{"formula": "Re₃MoO₁₂", "sg": "P4/mmm", "xc": "DFT (r2SCAN)", "density of states within about 0.4 eV of the Fermi energy [states/eV per atom]": 0.201}
{"formula": "alpha-quartz SiO₂", "case": "neutral Si vacancy (V_Si), O-rich environment, 27 atoms per supercell", "xc": "r2SCAN+D3(BJ)-ATM", "remark": "doubtful: it includes the strain energy of another functional's geometry", "defect formation enthalpy ΔHf [eV]": 7.83}
{"formula": "1T-VTe₂", "sg": "P3̄m1", "case": "nanosheet, 1 monolayer", "xc": "r2SCAN+rVV10", "magnetization M [μB/atom]": 0.46}
{"formula": "InSb-IV", "sg": "Cmcm", "case": "neutral In vacancy (V_In) (site 2 of 2), simulation box of 24 atoms", "xc": "DFT (PBEsol)", "density of states within about 0.4 eV of the Fermi energy [states/eV per atom]": 0.415}
{"formula": "Pb₂PF(112̄0) surface", "sg": "R3̄m", "case": "film 4.2 angstroms in thickness", "xc": "DFT (LDA)", "conduction band minimum below the vacuum level [eV]": 3.31}
{"formula": "β-Sn₃N₄", "experimental value": "Sn3N4 (γ, spinel, Fd-3m): band gap = 1.6 eV (direct, approximate)", "xc": "PBE0@PBE", "computed largest energy gap near the Fermi level [eV]": 1.994, "computed energy gap between occupied and unoccupied states [eV]": 1.994}
{"formula": "SnGeSe₄", "sg": "P2/m", "xc": "PBE+D3(BJ)", "density of states within about 0.4 eV of the Fermi energy [states/eV per atom]": 0.227}
{"formula": "Y₂CO", "sg": "R3̄m", "xc": "DFT (LDA)", "density of states within about 0.4 eV of the Fermi energy [states/eV per atom]": 0.155}
{"formula": "NaYS₂(112̄0) surface", "sg": "R3̄m", "case": "film 3.9 angstroms in thickness", "xc": "DFT (PBE)", "IP [eV]": 5.60}
{"formula": "TiSiC₂(112̄0) surface", "sg": "P3m1", "case": "film 6.4 angstroms in thickness", "xc": "DFT (PBE)", "γ_surf [J/m²]": 1.93}
{"formula": "HfTiN₂", "sg": "P4/mmm", "case": "neutral N vacancy (V_N) (next to 4 Hf and 2 Ti), 32-atom simulation cell, with respect to the elemental phases", "xc": "DFT (LDA)", "defect formation enthalpy ΔHf [eV]": 4.09}
{"formula": "Nb₃B₂", "sg": "P4/mbm", "xc": "DFT (PBEsol)", "mean atomic volume [Å3/atom]": 12.4}
{"formula": "Mg2Zn2S3Se", "sg": "Cm", "case": "Ga substituting for Zn (site 2 of 2), under +1.6% of biaxial strain in the (10-10) plane (on the ordered crystal's own axes), 12.5% Ga", "xc": "hybrid DFT (HSE06)", "remark": "doubtful", "total spin moment per cell [μ_B]": 0.495, "largest local spin magnetic moment μ_spin [μ_B]": 0.165}
{"formula": "WSeS", "sg": "P6̄m2", "case": "Bi substituting for S (Bi_S) (site 2 of 2), 1 in every 12 substituted", "experimental value": "WSeS (P3m1): optical gap = 1.89 eV (film, 1 layer, 4 K, reflectance contrast and photoluminescence)", "xc": "vdW-DF", "computed largest energy gap near the Fermi level [eV]": 0.228, "computed energy gap between occupied and unoccupied states [eV]": 0.000}
{"formula": "InAlAsSb(112̄0) surface", "sg": "R3m", "case": "film 5.8 angstroms in thickness", "xc": "DFT (PBEsol)", "remark": "doubtful: the cell's symmetry or starting geometry may have kept it from a lower structure", "density of states within about 0.2 eV of the Fermi energy [states/eV per atom]": 0.401}
{"formula": "MgCdZn2S4", "sg": "P3m1", "case": "Hg substituting for Cd, 1 in 4", "xc": "PBE0@PBE", "computed largest energy gap near the Fermi level [eV]": 3.225, "computed energy gap between occupied and unoccupied states [eV]": 3.225}
{"formula": "LaB₄C₂", "sg": "Amm2", "case": "neutral C vacancy (V_C), 28-atom simulation cell, with respect to the elemental phases", "xc": "vdW-DF-C09", "remark": "doubtful: it includes the strain energy of another functional's geometry", "defect formation enthalpy ΔHf [eV]": -0.06}
{"formula": "MgZnO₂", "sg": "Cmmm", "xc": "DFT (PBEsol)", "unit cell dimension a [Å]": 7.741, "unit-cell parameter b [Å]": 7.802, "c lattice constant [Å]": 3.274, "ρ_calc [g cm⁻³]": 4.088, "mean nearest-neighbor separation [Å]": 1.947, "minimum distance between any two atoms [Å]": 1.941}
{"formula": "TaMo3N4", "sg": "P-3m1", "xc": "DFT (PBEsol)", "mean atomic volume [Å3/atom]": 10.0}
{"formula": "ZrS₂", "case": "neutral Zr vacancy (V_Zr) in a sheet, simulation box of 36 atoms", "xc": "DFT (PBE)", "remark": "doubtful", "work function Φ [eV]": 6.60}
{"formula": "SbGaSe2Te", "sg": "Cm", "xc": "PET-OMAD-S (machine-learned potential)", "remark": "doubtful: it includes the strain energy of another functional's geometry", "heat of formation [eV per atom]": -0.24}
{"formula": "Ta₂NbSi₆", "case": "(001) surface slab, ~13 Å thick ({0001} of the parent hexagonal lattice)", "xc": "WC", "work function Φ [eV]": 4.22}
{"formula": "zinc-blende CdSe", "sg": "F-43m", "experimental value": "CdSe (P63mc): volume = 28.05 Å³/atom (diffraction)", "xc": "bond-order (force field)", "mean atomic volume [Å3/atom]": 27.6}
{"formula": "BaSrO2", "sg": "P4/mmm", "case": "(110) surface, 10.9 Å film", "xc": "optB88-vdW", "remark": "doubtful: it includes the strain energy of another functional's geometry", "γ_surf [J/m²]": 0.55}
{"formula": "CuPt-type InGaAs₂", "case": "Cd substituting for Ga (Cd_Ga), 1 in every 7 substituted", "xc": "PET-OMAD-S (machine-learned potential)", "energy of substitution [eV]": 0.59}
{"formula": "Al₂PAs(112̄0) surface", "sg": "R3m", "case": "film 13.9 angstroms in thickness", "xc": "DFT (PBE)", "IP [eV]": 5.45}
{"formula": "TiSe", "sg": "Pnma", "case": "Sn substituting for Ti (Sn_Ti), 25% Sn substitution", "xc": "optB86b-vdW", "density of states within about 0.4 eV of the Fermi energy [states/eV per atom]": 0.719}
{"formula": "InGaAl₁₀N₆P₆", "sg": "P1", "xc": "PBE+D3", "remark": "doubtful: it includes the strain energy of another functional's geometry", "mixing energy relative to GaAl₅N₃P₃ and InAl₅N₃P₃ in the Cm structure [meV/atom]": 2.094}
{"formula": "Hf₂TeSe₃", "sg": "P3̄m1", "xc": "DFT (LDA)", "density of states within about 0.4 eV of the Fermi energy [states/eV per atom]": 0.179}
{"formula": "Mo4S4SeTe3", "sg": "P3m1", "xc": "LDA (VWN)", "density of states within about 0.4 eV of the Fermi energy [states/eV per atom]": 0.086}
{"formula": "rock-salt AgCl", "sg": "Fm-3m", "case": "(001) surface, 16.3 Å film", "xc": "PET-OMAD-S (machine-learned potential)", "γ_surf [J/m²]": 0.18}
{"formula": "Ti2CuAl", "sg": "P4/mmm", "xc": "DFT (PBEsol)", "heat of formation [eV per atom]": -0.24}